Simulation summary

Within MACE-MPA-0+D3(BJ) (machine-learned potential), Ba2SrTi3O9 (Cm) (+0.5% biaxial strain in the (001) plane) is found to have a strain energy per atom of 0.613 meV atom⁻¹ and an average in-plane stress (tensile positive) of 1.496 GPa.
Ag3AsSe3 (R3c) (at 6 GPa) was studied in PBEsol, where its average volume per atom equals 19.5 A^3/atom. Measurements on Ag3AsSe3 (R3c) at ambient pressure find a volume of 23.06 Å³/atom (diffraction).
SnSiO4 (I-4) was studied in MACE-MPA-0 (machine-learned potential), where its average volume per atom equals 18.6 A^3/atom.
2H-WS₂ (ε = -2.25% along [112̄0], all other strain components zero) was studied in rVV10 (remark: without LO-TO splitting), where its highest optical phonon frequency at Γ equals 424 1/cm. As measured, WS2 (P63/mmc) has a highest zone-centre phonon of 438 cm⁻¹ (at 300 K, by infrared reflectance, on a pressed pellet).